K2CdSn (Cmcm), temperature: 600, bands: hse06, carriers: electrons, doping: 19 | r2SCAN's bands fitted to HSE06's (with spin-orbit coupling) | band gap of the bands used, in HSE06 with spin-orbit coupling 0.30 eV
K4BaU3O12 (Fmm2, orthorhombic) | DD-r2SCANH with spin-orbit coupling | computed band gap 4.4 eV
ScNb4MoB12 (P6/mmm, hexagonal), spin-orbit: if heavy | linear response in r2SCAN | electron-phonon coupling λ 1.52
BaPt2Cu (R-3m, rhombohedral), (01-18) face | r2SCAN | surface energy 1.0 J/m²
Ru2TaIn (Fm-3m, cubic) | r2SCAN+rVV10 | shear modulus 128 GPa | Young's modulus 329 GPa
Mo2MnB2 (P4/mbm, tetragonal), (201) face | r2SCAN | surface energy 3.0 J/m²
InGaP2 (P3m1, trigonal) | r2SCAN | shear modulus 42 GPa | Young's modulus 107 GPa
Cs3Sc(PO4)2 (P-3m1) | r2SCAN | electronic permittivity 3.02 | lowest optical vibration at Γ 57 cm⁻¹ | highest vibration at Γ, with the longitudinal shift 1104 cm⁻¹
KGa3SnP4 (P3m1, trigonal) | HSE06 | computed band gap 1.4 eV
CsK8Br (R3m, rhombohedral) | PBEsol | resistivity at 300 K 11 μΩ cm
MgGa2Te4 (R-3m) | HSE06+D3 | net magnetic moment 0.0 μB per atom
ZnB4Se3 (P-43m, cubic) | DD-r2SCANH with spin-orbit coupling | computed band gap 0.3 eV
LiTi2N3 (Immm, orthorhombic) | r2SCAN | bulk modulus 218 GPa
greenockite (cadmium sulfide) | r2SCAN+rVV10 | volume 25 Å³ per atom [experiment: volume = 25.12 Å³/atom (diffraction)]
BaHfGeO5 (C2/c, monoclinic) | r2SCAN | volume 15 Å³ per atom
BeAl3As3Te (Pmn21) | HSEsol | net magnetic moment 0.0 μB per atom
Rh3AlBi2 (P-62m, hexagonal), spin-orbit: if heavy | the Boltzmann equation for a metal (r2SCAN, scaled by Ziman's formula, with PBEsol's spin-orbit correction) | phonon-limited resistivity at 77 K by Ziman's formula in r2SCAN, with any correction for spin-orbit coupling 5.38 μΩ cm
Ti5Sn3O16 (P-4m2, tetragonal), temperature: 300 | r2SCAN+U | lattice thermal conductivity along c at 300 K by the Boltzmann equation in r2SCAN+U 2.57 W/(m K)
ZnInPS (R3m) | HSE06 | computed least direct gap 1.70 eV
SnGeSeS (Pmc21, orthorhombic) | HSE06 | computed least direct gap 1.69 eV
MgW3O8 (P-1, triclinic) | r2SCAN | bulk modulus 217 GPa
AlCrF6 (R-3), temperature: 300 | Boltzmann equation in the hybrid HSE06 (remark: without scattering by spins) | mean lattice thermal conductivity in HSE06 at 300 K 11.6 W/(m K) | lattice thermal conductivity in its worst direction at 300 K by the Boltzmann equation in HSE06 10.18 W/(m K) | ratio of the best direction's lattice thermal conductivity to the worst's at 300 K by the Boltzmann equation in HSE06 1.43
CaIn2Se2 (R-3m, rhombohedral) | r2SCAN+rVV10 | bulk modulus 40 GPa
Mg2CdAs2 (I41/acd, tetragonal), (112) face | r2SCAN | surface energy 0.5 J/m²